Calculated properties

cubic cobalt monogermanide by PBE -> lowest Γ-point phonon frequency excluding acoustic modes (imaginary reported as negative) 134.2 cm⁻¹
ordered Mg0.25Cd0.25Zn0.5O (space group Cm, monoclinic), biaxially strained by +1% in the (001) plane by PBE -> volume 13.5 A^3/atom
NaLi2Sc3N3Cl3 (space group Cm, monoclinic), +2.4% biaxial strain parallel to (010), zero out-of-plane strain by PBEsol (remark: doubtful) -> hole effective mass m_h* harmonically averaged over directions 4.510 m_e
silicon dioxide (space group P1, triclinic), +1% biaxial strain parallel to (001), zero out-of-plane strain by Vashishta (force field) -> strain energy 0.624 meV per atom, ⟨σ_∥⟩ (tension positive) 0.584 GPa
Mo3ReTe8 (space group Pmm2, orthorhombic) by r2SCAN+rVV10 -> electronic density of states near the Fermi level (within about 0.4 eV) 0.217 states/eV per atom
ZrGeSiN4 (space group I2_12_12_1, orthorhombic) by PET-OMAD-S (machine-learned potential) -> volume 11.1 A^3/atom
CuInIr4O8 (space group F-43m), +1.2% uniaxial strain along [110] by PBE -> ρ_calc 10.10 g/cm³, mean nearest-neighbour distance 2.099 angstrom, shortest center-to-vertex distance in the Ir coordination polyhedron 2.078 angstrom, maximum first-shell bond length around iridium 2.098 angstrom, average transverse strain -0.464 %
bismuth tetroxide (space group P4_2/mnm, tetragonal), uniaxially strained by +1.2% along [001] by PET-OMat-S (machine-learned potential) -> volume 16.0 A^3/atom; vs lab value: unstrained BiO2 (P21/m): volume 23.80 Å³/atom (298 K, diffraction)
ordered InP0.5As0.5 (space group P-4m2, tetragonal), biaxially strained by +1.2% in the (001) plane by PET-MAD-S 1.6+D3(BJ) (machine-learned potential) -> strain energy 1.717 meV per atom, ⟨σ_∥⟩ (tension positive) 0.853 GPa
CoPdSi (space group F-43m, cubic) by PET-OMat-S (machine-learned potential) -> Hill shear modulus 56.70 GPa, Young's modulus E in the Hill approximation 152.9 GPa, elastic stiffness coefficient c11 295.6 GPa, elastic stiffness coefficient c12 103.9 GPa, elastic stiffness coefficient c44 39.33 GPa, isotropic Poisson ratio (VRH) 0.348
27R-SiC (space group R3m), -0.75% uniaxial strain along [1-100] by PET-OMAD-S (machine-learned potential) -> volume 10.3 A^3/atom; vs lab value: unstrained SiC (27-layer polytype, R3m): volume 10.34 Å³/atom (diffraction)
OsPb (space group P2_13, cubic) by r2SCAN -> lowest Γ-point phonon frequency excluding acoustic modes (imaginary reported as negative) 46.76 cm⁻¹